formula  space group  theory  remark  result  observed
BaY2CuO5  Pnma  r²SCAN+rVV10  -  mean atomic volume 13.5 Å3/atom  volume 13.65 Å³/atom (diffraction)
alpha-quartz-type GaAsO4  -  GGA-PBEsol  -  unit-cell parameter a 5.006 Å; unit-cell parameter c 11.473 Å  a = 4.997, c = 11.386 Å (experimental value quoted from Cambon et al.)
Zr2InC MAX phase  P63/mmc  revPBE+D3  -  unit-cell parameter a 3.320 Å; unit-cell parameter c 14.874 Å  a = 3.34, c = 14.91 Å (MAX phase)
zinc-blende CdTe  F-43m  r²SCAN+D4  -  formation energy from the elements -0.55 eV per atom  formation enthalpy -92.5 kJ/mol, or -0.479 eV/atom (single crystal, 298 K)
β-YF3  -  r²SCANh  -  mean atomic volume 11.9 Å3/atom  volume 11.95 Å³/atom (diffraction)
Ce3Al  P63/mmc  SCAN  -  mean atomic volume 26.2 Å3/atom  volume 29.27 Å³/atom (diffraction)
rock-salt LiBr  -  rVV10  -  mean atomic volume 20.6 Å3/atom  volume 20.81 Å³/atom (diffraction)
alpha-GaTe  -  HSE  -  formation energy from the elements -0.47 eV per atom  formation enthalpy -78.8 kJ/mol (298 K, calorimetry)
T′-Nd2CuO4  -  r²SCAN  -  formation energy from the elements -2.83 eV per atom  -
Ba3P3O10Cl  Pca21  GGA-PBE  -  mean atomic volume 17.3 Å3/atom  volume 16.64 Å³/atom (293 K, diffraction)
Na2Ti2As2O  I4/mmm  HSE06+D3  -  unit-cell parameter a 4.000 Å; unit-cell parameter c 14.718 Å  a = 4.07, c = 15.288 Å
layered LiCoO2  R-3m  optB88-vdW  without LO-TO splitting  highest optical phonon frequency at Γ 577 cm⁻¹  highest zone-centre phonon 595 cm⁻¹ (rhombohedral layered, Raman spectroscopy)